According to r2SCAN+U, CeCm3(PO4)4 [Cm] has a site moments (Ce) of -0.95 μB.
At the r2SCAN+rVV10 level, C8H14CuN4O6 [P2_1] shows a site moments (Cu) of 0.66 μB.
According to r2SCAN, CuNi2Fe [P4/mmm] has a site moments (Fe) of 2.98 μB and a site moments (Ni) of 0.63 μB.
According to r2SCAN+U, GeVO4 [I-4] has a site moments (V) of 0.75 μB.
At the r2SCAN level, Eu2O2CN2 [P-3m1] shows a site moments (Eu) of 5.95 μB and a site moments (O) of -0.11 μB.
At the r2SCAN level, RhMn2Ge [F-43m] shows a site moments (Rh) of 0.03 μB and a site moments (Ge) of 0.05 μB.
At the r2SCAN+rVV10 level, VTl4Se4 [I-42m] shows a site moments (V) of 1.20 μB and a site moments (Se) of -0.06 μB.
At the r2SCAN level, K5Np2F12 [C2/m] shows a site moments (Np) of 3.03 μB.
At the r2SCAN level, RhMnAs2 [P-3m1] shows a site moments (Mn) of 3.95 μB, a site moments (Rh) of 0.28 μB and a site moments (As) of -0.07 μB.
According to r2SCAN, AlMnZnS4 [Imma] has a site moments (Mn) of 3.77 μB.
At the r2SCAN level, Na5CmO5 [C2/m] shows a site moments (Cm) of 5.10 μB.
At the r2SCAN+U+rVV10 level, NiSO3·6H2O [R3] shows a site moments (Ni) of 1.75 μB.
At the r2SCAN level, Co3Sn2S2 [R-3m] shows a site moments (Co) of 0.44 μB. Measurements on it find an ordered moment of 0.3 μB (rhombohedral shandite, for Co, earlier transport measurements as cited).
According to r2SCAN+rVV10, CrBaTe3 [Pbcm] has a site moments (Cr) of 3.40 μB.
According to r2SCAN, Sn4ZnMo [I4/mcm] has a site moments (Mo) of 0.25 μB.
At the r2SCAN level, GaIn2Ti9 [P4/mmm] shows a site moments (In) of -0.06 μB and a site moments (Ga) of -0.09 μB.
According to r2SCAN+U, CrInCl3 [Pm-3m] has a site moments (Cr) of 3.56 μB.
At the r2SCAN level, Rh2CeNa3Se6 [C2/m] shows a site moments (Ce) of 0.91 μB and a site moments (Rh) of 0.04 μB.
At the r2SCAN+U level, NpCoBaO5 [C2/c] shows a site moments (Co) of 2.47 μB and a site moments (Np) of 1.07 μB.
At the r2SCAN+U level, URb3F8 [I4/mmm] shows a site moments (U) of 0.87 μB.
At the r2SCAN level, Al2Co5GeB2 [P4/mbm] shows a site moments (B) of -0.03 μB.
According to r2SCAN, ordered Sc3In1.5Ga0.5 [P2_1/m] has a site moments (Ga) of -0.06 μB.
According to r2SCAN, Rh5CoTa6 [Immm] has a site moments (Co) of 1.19 μB.
According to r2SCAN, Ti2Cu3Si [P63/mmc] has a site moments (Ti) of 0.99 μB, a site moments (Cu) of 0.06 μB and a site moments (Si) of -0.06 μB.
According to r2SCAN, FeCo7 [Im-3m] has a site moments (Fe) of 3.00 μB.
According to r2SCAN, K3AmP2O8 [P2_1/m] has a site moments (Am) of 5.44 μB.
According to r2SCAN+U, K3Pu(BO3)2 [C2/m] has a site moments (Pu) of 4.44 μB.
According to r2SCAN+U, YUCl6 [R-3] has a site moments (U) of 2.72 μB.
According to r2SCAN+rVV10, C28H24CoN6O8 [P-1] has a site moments (Co) of 2.60 μB.
At the r2SCAN+rVV10 level, Cs5RuO4F2 [Amm2] shows a site moments (Ru) of 0.44 μB.
According to r2SCAN, Ir2FeW [Pmmm] has a site moments (W) of -0.18 μB, a site moments (Fe) of 2.99 μB and a site moments (Ir) of 0.10 μB.
At the r2SCAN level, NiCo9Cr2 [P4/mmm] shows a site moments (Cr) of -2.88 μB and a site moments (Ni) of 0.82 μB.